low cristobalite (SiO₂) was studied in BKS (force field), where its volume per atom equals 13.2 Å3/atom. In experiments on SiO2 (P41212), the volume is 14.11 Å³/atom (10 K, diffraction).